First-principles data

crystal & space group & case & experiment & method & remark & result \\
\hline
GaCuRhCa2 & No. 44 & at 1 GPa & - & r2SCAN & - & calculated band gap 0.00 eV \\
TlLi3 & No. 225 & at 3 GPa & - & HSE06 & - & frequency of the lowest Γ-point optical mode (negative values denote imaginary frequencies) 213.8 cm⁻¹ \\
Rb2K2CsF5 & No. 12 & - & - & PET-MAD-S 1.6+D3(BJ) (machine-learned potential) & - & average volume per atom 21.4 A^3/atom \\
ZnGeN2 & R-3m & on the lattice of ZnSiN2 & unstrained ZnGeN2 (Pna21): band gap = 3.42 eV (powder) & PBEsol & - & calculated smallest valence-to-conduction band gap at the same k-point 1.474 eV \\
Ba2SrPbPt2O6 & Cm & - & - & r2SCAN & - & frequency of the lowest Γ-point optical mode (negative values denote imaginary frequencies) 29.78 cm⁻¹ \\
Rh6WMo2Mg3 & No. 65 & - & - & SOGGA & - & average volume per atom 14.5 A^3/atom \\
Nb4MoWC2N4 & Cm & - & - & HSE06 & - & bulk modulus K 358 GPa \\
GaIn3ScN5 & No. 160 & - & - & r2SCAN & - & electron band mass 0.13 m₀ \\
RbAlIn2Cl6 & R3 & - & - & HSE06 & - & calculated band gap 4.39 eV \\
Au2Al & P63/mmc & - & - & r2SCAN & doubtful: it relaxed to a cell whose proportions differ from the given one's by over 8% & average volume per atom 17.9 A^3/atom \\
NaIBr2 & No. 166 & - & - & PBEsol & - & E_f -0.98 eV/atom \\
Zr2Ni2AlSb & I-42d & - & - & PBEsol & - & elastic constant C33 252.2 GPa; elastic constant C44 72.73 GPa; max. Γ phonon freq. (computed cell) 325.4 cm⁻¹; Hill-averaged Poisson ratio 0.254; longitudinal wave speed c_L in a polycrystal 5.891 km s⁻¹; S-wave velocity of the polycrystalline material 3.381 km s⁻¹ \\
BiSb3S4TeSe & No. 8 & - & - & optPBE-vdW & - & E_f -0.35 eV/atom \\
Nb9FeRu2 & C2/m & - & - & HSE06 & - & near-Fermi-level density of states (DOS, window half-width ≈ 0.4 eV) 0.467 states/eV per atom; max. Γ phonon freq. (computed cell) 270.6 cm⁻¹ \\
PdCs2H2 & No. 139 & - & - & HSE06 & - & a-axis lattice constant 4.543 Å; c-axis length 13.48 Å; theoretical density 4.466 g/cm³; average nearest-neighbor distance ⟨d_NN⟩ 2.294 Å \\
AlCuIrMg & No. 216 & - & - & r2SCAN & - & electron-phonon resistivity at 300 K 5.7 μΩ-cm \\
NiScAs & No. 216 & -1.5% biaxial strain in the (001) plane, other dimensions held & - & PET-OMat-S (machine-learned potential) & - & E(ε) − E(0) 6.617 meV/atom; average in-plane stress (tensile positive) -4.487 GPa \\
AuAsCO & No. 11 & - & - & TM & - & directionally averaged hole effective mass (harmonic mean) 0.409 m₀ \\
InAlN2 & R-3m & +3.6% biaxial strain in the (0001) plane & Al0.5In0.5N (alloy, wurtzite, P63mc): optical gap = 2.56 eV (film, sputtered on sapphire, degenerate n-type 10^20-10^21 cm-3, Burstein-Moss shifted) & PBEsol & - & calculated band gap 1.36 eV \\
orthorhombic perovskite GaLaO3 & - & -1.5% biaxial strain in the (001) plane & - & r2SCAN & - & E(ε) − E(0) 4.954 meV/atom; average in-plane stress (tensile positive) -4.618 GPa \\
Zn4HgTe4S & No. 82 & - & - & Stillinger-Weber (force field) & - & average volume per atom 27.5 A^3/atom \\
RuSi & No. 62 & on the lattice of NiSi & - & HSE06 & - & near-Fermi-level density of states (DOS, window half-width ≈ 0.2 eV) 0.451 states/eV per atom \\
HfGe & No. 225 & - & - & rMS-RPBEl & - & average volume per atom 19.6 A^3/atom \\
Cd3Hg2S4Se & No. 160 & - & - & Stillinger-Weber (force field) & - & average volume per atom 25.5 A^3/atom \\